Crystal, Space group, Case, Theory, Remark, Result, observed
ZrV2S4, "Cm, monoclinic", -, LDA, -, density of states within about 0.2 eV of the Fermi level 0.580 states/eV per atom; spin polarisation near the Fermi level 7.58 %; largest spin moment on one atom 1.947 μB, -
AgCu2Bi4, R-3m, -, HISS, -, density of states within about 0.2 eV of the Fermi level 0.382 states/eV per atom, -
BaFeS2O8, "P-3m1, trigonal", -1.5% uniaxial strain along [0001], r2SCAN+rVV10, -, largest spin moment on one atom 3.606 μB, -
Sc2AsSb, "P6_3/mmc, hexagonal", -, r2SCAN+SOC, -, density of states within about 0.2 eV of the Fermi level 0.187 states/eV per atom, -
Ti2InAl, "P4/mmm, tetragonal", -0.8% biaxial strain in the (100) plane, HSE06, -, volume 17.2 Å³ per atom, -
Hf3SiO, Cmcm, at 4.5 GPa, r2SCAN, -, longest distance from Si to its first shell of neighbours 2.768 Å; change in volume -2.401 %, -
CsTiSe2, "C2/c, monoclinic", "-3% biaxial strain in the (100) plane, other dimensions held", PET-OMat-S (machine-learned potential), -, "energy relative to the unstrained cell 7.913 meV/atom; mean in-plane stress, positive in tension -1.190 GPa", -
Mg2ZrPbO6, "R3, rhombohedral", -, TPSS, -, mean electron mass 0.51 electron masses, -
Rh4NiPtZn6, I4/mmm, -, r2SCAN, -, volume 13.2 Å³ per atom, -
Cs2CrBr6, "Fm-3m, cubic", +3% uniaxial strain along [110], MS-B86bl, -, density of states within about 0.2 eV of the Fermi level 1.588 states/eV per atom; spin polarisation near the Fermi level 53.68 %; largest spin moment on one atom 2.808 μB, -
CrNiF6, R-3, -, WC, doubtful: it includes the strain energy of another functional's geometry, energy of formation -2.14 eV per atom, -
Ta4Rh5P5, "I-4, tetragonal", at 4 GPa, r2SCAN, -, calculated band gap 1.15 eV, -
Mg4MnCd3S4Te4, "Cm, monoclinic", -, LAK, -, largest spin moment on one atom 4.424 μB, -
Cr2NiZn, P4/mmm, -, PBEsol, -, net moment 0.00 μB per atom, -
Kr, "Im-3m, cubic", -, MACE-MPA-0+D3(BJ) (machine-learned potential), -, shear modulus (Hill average) 0.98 GPa; Young's modulus (Hill average) 2.58 GPa; energy relative to the fcc structure -2.31 meV/atom; Poisson's ratio (Hill average) 0.313, -
BiF3, P63/mmc, at 2.5 GPa, HSE06, -, onset of strong absorption (10 per μm) 6.885 eV; reflectance at 589 nm 8.274 %; refractive index at 589 nm 1.808; extinction coefficient at 589 nm 0.000; refractive index at 193 nm 2.354; extinction coefficient at 193 nm 0.000, BiF3 (phase not stated) at ambient pressure: refractive index 1.74 (at 589 nm)
Ga2TeSe, "P3m1, trigonal", -, r2SCAN+D3(BJ), -, calculated smallest direct gap 0.877 eV, "GaTe0.5Se0.5 (alloy, monoclinic, C2/m): band gap 1.8 eV (nanostructure, photoluminescence)"
TiMnSe4, C2/m, -, rVV10, -, density of states within about 0.2 eV of the Fermi level 0.402 states/eV per atom; spin polarisation near the Fermi level -8.06 %; shear modulus (Hill average) 18.33 GPa; Young's modulus (Hill average) 46.65 GPa; largest spin moment on one atom 2.859 μB; Poisson's ratio (Hill average) 0.273, -
W2MoSe4Te2, "P-6m2, hexagonal", -, PBEsol+DMFT, -, largest lasting moment of a d shell in the paramagnet 0.000 μB; largest instantaneous moment of a d shell 1.766 μB, -
InAlPSb, P2221, -, SCAN, -, calculated band gap 0.55 eV, -
Fe6PtPd, "Cm, monoclinic", -, PBEsol, -, net moment 2.06 μB per atom, -
C10H6Te2, "P-1, triclinic", -1.2% biaxial strain in the (001) plane, M06-HF, -, calculated band gap 7.90 eV, -
LaNiAs2, "P4/nmm, tetragonal", -, LDA, doubtful: it includes the strain energy of another functional's geometry, energy of formation -0.93 eV per atom, -
PtSCl2, P-1, +2.4% biaxial strain in the (100) plane, vdW-DF-C09, -, "energy relative to the unstrained cell 3.169 meV/atom; mean in-plane stress, positive in tension 0.976 GPa", -
Zr5CrN6, "C2/m, monoclinic", -, PBEsol, not the ground state, mean distance from the Zr site to its 6 nearest neighbours 2.262 Å, -
YRu2Cd3, "P6/mmm, hexagonal", -, PET-OMat-S (machine-learned potential), -, energy of formation 0.17 eV per atom, -
Rh2ZnPtBi8, "I4/mmm, tetragonal", -, PET-OMat-S (machine-learned potential), -, elastic constant C44 12.25 GPa; Poisson's ratio (Hill average) 0.370; longitudinal speed of sound in a polycrystal 2.841 km/s; transverse speed of sound in a polycrystal 1.289 km/s; elastic Debye temperature 144.7 K, -
Ta6NbWC4N4, "Fmm2, orthorhombic", -1% uniaxial strain along [010], PBEsol, -, "density of states within about 0.4 eV of the Fermi level 0.440 states/eV per atom; energy relative to the unstrained cell 1.720 meV/atom; uniaxial stress, positive in tension -5.263 GPa", -
NaGaAsH, "P6_3mc, hexagonal", on the lattice of NaGaPH, DSH, -, calculated band gap 2.50 eV, -
CrTlF6, "R-3, rhombohedral", -, HSE06, -, largest spin moment on one atom 1.128 μB, -
Ta2Co3Al, "P4/mmm, tetragonal", -, TM, -, density of states within about 0.2 eV of the Fermi level 0.870 states/eV per atom, -
TaRhAl5, P4/mmm, -, r2SCAN, -, bulk modulus 140 GPa, -